Simulation summary

* NaLaSe2 (R-3m, rhombohedral): r2SCAN ΔEf -2.03 eV per atom
* NaIrGe (I-42m, tetragonal): r2SCAN D_calc 8.53 g/cc, signed distance to the hull of all other phases (positive above) -112 meV/atom, cohesive energy per atom 4.36 eV per atom, density of states at the Fermi level 0.34 per eV per atom
* KCuMnSe2 (I-4m2, tetragonal): r2SCAN ΔEf -0.95 eV per atom
* KFeRuF7 (Imma, orthorhombic): r2SCAN signed distance to the hull of all other phases (positive above) 45 meV/atom
* KZnCrO3 (R3m, rhombohedral): HSE06 calculated Eg 4.19 eV
* NaSrMnRuO6 (P1, triclinic): r2SCAN+U total magnetic moment per atom 0.00 μB/atom
* Rh2Ir2Be3B (Cmmm, orthorhombic): PBE ΔEf -0.49 eV per atom
* magnesium monosulfide (F-43m, cubic): DD-RSH-CAM calculated difference between the lowest direct and fundamental band gaps (E_dir − Eg) in DD-RSH-CAM 0.00 eV
* NaFe2O3 (P-3m1, trigonal): r2SCAN+rVV10 D_calc 4.96 g/cc, signed distance to the hull of all other phases (positive above) 49 meV/atom, cohesive energy per atom 4.90 eV per atom, density of states at the Fermi level 0.25 per eV per atom
* Y2Mn2C3 (C2/m, monoclinic): r2SCAN total magnetic moment per atom 0.00 μB/atom
* PdICl (Pc, monoclinic): rev-vdW-DF2 total magnetic moment per atom 0.00 μB/atom
* lithium metaborate (I-42d, tetragonal): the Bethe-Salpeter equation (on r2SCAN's bands) S1 exciton binding energy (BSE) 0.669 eV, energy separation from S1 to the first bright excitonic state 568 meV, ΔEST 73.1 meV
* delafossite CuNbN2: HSE06 calculated Eg^dir 1.45 eV
* LuAgTe2 (P3m1, trigonal): vdW-DF-cx total magnetic moment per atom 0.00 μB/atom
* Mn2RhPt (I4/mmm, tetragonal): r2SCAN calculated Eg 0.00 eV
* arsenious sulfide (P63cm, hexagonal): vdW-DF-cx ΔEf -0.13 eV per atom; vs lab value: As2S3 (P21/c): formation enthalpy = -92 kJ/mol, or -0.19 eV per atom (with the value derived for the crystal, at 298 K, by fluorine combustion calorimetry)
* Tl2O (R-3m): r2SCAN ΔEf -0.66 eV per atom; vs lab value: formation enthalpy = -178.7 kJ/mol, or -0.6174 eV/atom (298 K)
* LiSrCrF6 (P-31c, trigonal): r2SCAN+U D_calc 3.60 g/cc, signed distance to the hull of all other phases (positive above) -16 meV/atom
* U2WC3 (R-3m, rhombohedral): r2SCAN atomic volume 13.1 Å³/atom
* sodium aluminum dioxide (P41212, tetragonal): G0W0@r2SCAN calculated Eg,dir − Eg (G0W0, no excitonic effects) 0.00 eV
* Cs2MnV2O6Br2 (Cmm2, orthorhombic): r2SCAN+U total magnetic moment per atom 0.00 μB/atom
* Mn7SiO12 (P42/nmc, tetragonal): HSE06 total magnetic moment per atom 1.45 μB/atom
* RbS (Immm, orthorhombic): r2SCAN+rVV10 bulk modulus 17 GPa
* MgHgTe2 (P-4m2, tetragonal): HSE06 calculated Eg^dir 1.37 eV, D_calc 5.77 g/cc